Computed values

compound; symmetry; system; theory; remark; ε(0); measured
chalcopyrite AGS; -; I-42d starting geometry; DFT-PBEsol; doubtful; 10; static permittivity = 8.41 (average over crystal directions)
MgTe3Zn2; Imm2; -; DFT-PBEsol; -; 10; -
MgS2TeZn2; Imm2; -; DFT-PBE; doubtful; 10; -
CdCl6Mg2; C2/m; -; PBE+D3(BJ); -; 6; -
BeCd2S2Se; P3m1; -; DFT-PBE; doubtful; 12; -
HInO2; Pmn21; -; DFT-PBEsol; -; 12; -
ordered Sn0.25Si0.75O2; Cmmm; uniaxial ε_[100] = +2.4%, ε_⊥ = 0; DFT-PBEsol; -; 14; -
BrClH2Sr2; P4mm; at 4 GPa; DFT-PBEsol; -; 8; -
phoenicochroite (CrO5Pb2); -; -; DFT-r2SCAN; -; 25; -
CFKO3Sr; P-6m2; -; DFT-r2SCAN; -; 11; -
MgAl2O4; R3m; -1% biaxial strain in the (0001) plane; DFT-PBE; -; 9; unstrained MgAl2O4 (spinel, Fd-3m): static permittivity = 8.6 (ceramic, plasma-sprayed free-standing coating, at 10 kHz)
Ge3Si3N8; P-6; -; DFT-PBE; -; 9; -
AgBr2K; P-3m1; -1.5% (0001) biaxial strain; DFT-PBEsol; -; 8; -
CdZnSSe; Pmm2; at 1 GPa; DFT-PBEsol; doubtful; 10; -
Be2CCaS; P3m1; +2.4% (0001) biaxial strain; DFT-PBE; -; 16; -
rock-salt lithium iodide; -; -1% (001) biaxial strain; DFT-PBEsol; -; 13; unstrained LiI (Fm-3m): static permittivity = 16.85
bismuthyl bromide (BiOBr); Pnma; +1.5% (001) biaxial strain; DFT-PBEsol; -; 27; -
Cd2Mg2SeTe3; C2; -; DFT-r2SCAN; -; 9; -
rhombohedral potassium hexafluoroarsenate(V); -; -1.5% uniaxial deformation along [11-20]; DFT-PBE; -; 7; -
YBiO4; I41/amd; -; DFT-PBE; doubtful; 18; -
Cd3S3SeZn; R3m; -; DFT-PBEsol; doubtful; 10; -
MoSSe; P63mc; -; PBE+D3(BJ); -; 14; -
O3SnZr; R3m; -0.5% (0001) biaxial strain; DFT-PBEsol; -; 25; -
zinc-blende CdS; F-43m; at 4 GPa; DFT-PBEsol; doubtful; 9; CdS (P63mc) at ambient pressure: static permittivity = 8.9 (300 K)